DFT results

Crystal  Space group  System  experiment  Theory  Remark  Result
monoclinic monocalcium gallate  -  Ag_Ga  -  r2SCAN, against HSE06's band edges  -  defect's donor level, below the conduction-band bottom 3.79 eV; defect's acceptor level, above the valence-band top 2.54 eV; defect's deepest level, from the nearer band edge 2.34 eV
neodymium manganese silicide NdMn4Si2  Cmmm  (010)-oriented surface  -  r²SCAN  -  work function 2.36 eV
In3AsP2  Cc  -  -  G0W0 with spin-orbit coupling  -  calculated band gap 0.99 eV
Ni2MnTe3  P21/m  -  -  r²SCAN  the magnetic order is undecided  largest atomic moment 3.85 μB; magnetisation 0.00 T; size of the spin polarisation at Fermi level 0.00 %; lead of parallel spins over the best other order -3 meV per magnetic atom
Li2SiO3 (dilithium metasilicate)  Cmc2_1  -  formation enthalpy -1648.1 kJ/mol, or -2.8469 eV/atom (298 K)  r²SCAN  -  formation energy -2.73 eV/atom
Cd2OS  Pna2_1  -  -  r2SCAN+rVV10  -  volume 20.0 Å³/atom
Sr3CuGa2  C2/c  -  -  r²SCAN  -  volume 30.1 Å³/atom
PbGe2I6(0001) surface  R-3m  -  -  r2SCAN+rVV10  -  ionization potential 6.13 eV
K3BP2(22-1) surface  C2/c  -  -  r²SCAN  -  surface energy 0.28 J/m2
strontium tantalum nitride Sr2TaN3  C2/c  -  volume 17.68 Å³/atom (diffraction)  r2SCAN+rVV10  -  volume 17.5 Å³/atom
GaHf3N2  P63/mmc  (0001) surface, slab: large  -  RPBE  -  adsorption energy of O by RPBE -3.29 eV
yttrium indium oxide Y3InO6  P1  -  Y1.5In0.5O3 (alloy, Ia-3): band gap 4.7 eV (film, UV-vis transmission)  DD-r2SCANH with spin-orbit coupling  -  calculated band gap 5.92 eV
Sc4InS6  Cmcm  -  -  r2SCAN+rVV10  -  shear modulus 38 GPa; Young's modulus 91 GPa
TbNb6Sn6 intermetallic  P6/mmm  -  -  r²SCAN  -  shear modulus 82 GPa; Young's modulus 201 GPa
kutnahorite (CaMnC2O6)  -  -  -  r2SCAN+rVV10  -  bulk modulus 100 GPa
gadolinium gold oxide Gd3AuO6  P-1  -  -  HSE  -  calculated least direct gap 3.48 eV; calculated band gap with spin-orbit coupling 3.47 eV